Simulation summary

formula & space group & case & method & remark & result & expt. \\
\hline
Nb$_{5}$Mo$_{5}$Si$_{6}$ & P1, No. 1 & neutral N at an interstitial site, 32-atom cell & DFT (r2SCAN) & - & largest displacement magnitude among host-lattice atoms 0.237 angstrom & - \\
TiAu & - & (100)-oriented film, about 14 Å thick & PBEsol+DMFT & - & largest long-lived d-shell local moment in the paramagnetic state 0.653 μB; maximum equal-time d-shell moment 1.777 μB; quasiparticle mass enhancement factor m*/m$_{b}$ 1.514 & - \\
In$_{5}$AsSb$_{4}$(100) surface & I$\bar{4}$, No. 82 & 10.2 Å film & WC & doubtful: the cells may differ in a second way, such as a distortion that only some of them made, so their differences needn't come from the stated change & EA 3.86 eV & - \\
BaSbAs$_{2}$ & C2/m, No. 12 & Pb at the Sb position, 1 in 8 & DFT (r2SCAN) & - & energy of substitution 0.25 eV & - \\
Zn$_{7}$S$_{4}$Te$_{3}$ & R3m, No. 160 & neutral vacancy on the S sublattice (site 2 of 4), 42-atom cell, from the pure elements & DFT-LDA & doubtful: it includes the strain energy of another functional's geometry & E$_{f}$ 4.35 eV & - \\
BaCoSi(100) surface & P4/nmm, No. 129 & 3.9 Å film & PBEsol+DMFT & - & largest long-lived d-shell local moment in the paramagnetic state 0.093 μB; maximum equal-time d-shell moment 1.320 μB; quasiparticle mass enhancement factor m*/m$_{b}$ 1.108 & - \\
body-centered cubic Ta & - & - & vdW-DF3-opt2 & - & cell volume per atom 17.9 A^3/atom & volume = 18.01 Å³/atom (diffraction) \\
L12 MnPt$_{3}$ & Pm$\bar{3}$m, No. 221 & Mg at the Pt position, 1 in 24 & DFT (r2SCAN) & doubtful: it includes the strain energy of another functional's geometry & energy of substitution -1.01 eV & - \\
Ag$_{5}$Cu$_{4}$ & P$\bar{3}$m1, No. 164 & - & DFT (PBEsol) & - & B$_{0}$ 134 GPa & - \\
TaMnNi5Rh & Pmmm & - & DFT-LDA & doubtful: it includes the strain energy of another functional's geometry & enthalpy of mixing ΔH$_{mix}$ from the P4/mmm end members TaMnRh$_{6}$ and TaMnNi$_{6}$ 7.819 meV/atom & - \\
BaSr$_{2}$CrF$_{8}$(110) surface & P$\bar{1}$, No. 2 & 3.5 Å film & DFT (r2SCAN) & - & total magnetic moment per atom 0.33 μB/atom & - \\
CoFCl & P2$_{1}$/m, No. 11 & two-dimensional crystal, 2 layers & DFT (r2SCAN) & - & direction-averaged hole mass m$_{h}$ (harmonic mean) 5.298 m0; highest spin moment of any atom 2.633 μB & - \\